DFT results

## NaKH2O2 in Pm, No. 6, same cell size and shape as RbNaH2O2
HSE06@PBE results
calculated VBM–CBM gap: 4.4 eV

## Ba2BiTaO6 in R-3, -1% biaxial strain in the (0001) plane
HSE06 results
calculated VBM–CBM gap: 3.7 eV
experimental value: Ba2BiTaO6 (R-3): band gap = 3.2 eV (film, 40 nm, optical absorption)

## ordered LiBr0.75Cl0.25 in Pm-3m, No. 221, [001]–[110] shear strain: +1.12%
HSE06@PBE results
calculated VBM–CBM gap: 6.3 eV

## SnGe2Te3 in P-3m1, No. 164
PW91 results
remark: doubtful: the gap is so narrow that the bands may be crossed or inverted
calculated VBM–CBM gap: 0.1 eV

## antifluorite Li2O, -1% isotropic strain within the (111) plane
LAK results
calculated VBM–CBM gap: 6.0 eV
experimental value: unstrained Li2O (Fm-3m): optical gap = 6.6 eV (optical absorption)

## Sn3GeSi2N8 in Pm, No. 6, uniaxially strained by +1% along [001]
PBE results
calculated VBM–CBM gap: 1.0 eV

## NiRuPd2Ge2 in P-6m2, No. 187, at 5 gigapascals
PBE results
calculated VBM–CBM gap: 0.0 eV

## ReBa2LiO6 in Fm-3m, No. 225, same cell size and shape as LiSr2ReO6
HSE06@PBE results
calculated VBM–CBM gap: 3.6 eV

## TiSiO4 in Pnc2, No. 30
PBE0 results
calculated VBM–CBM gap: 4.6 eV

## ScGaAl2N4 in Cm, +0.8% biaxial strain in the (010) plane
PBEsol results
calculated VBM–CBM gap: 2.8 eV

## ordered Hf2Al0.5Ga0.5 in I422, No. 97
LDA (VWN) results
calculated VBM–CBM gap: 0.0 eV

## MoCrN2 in P-3m1, No. 164
WC results
remark: doubtful
calculated VBM–CBM gap: 0.0 eV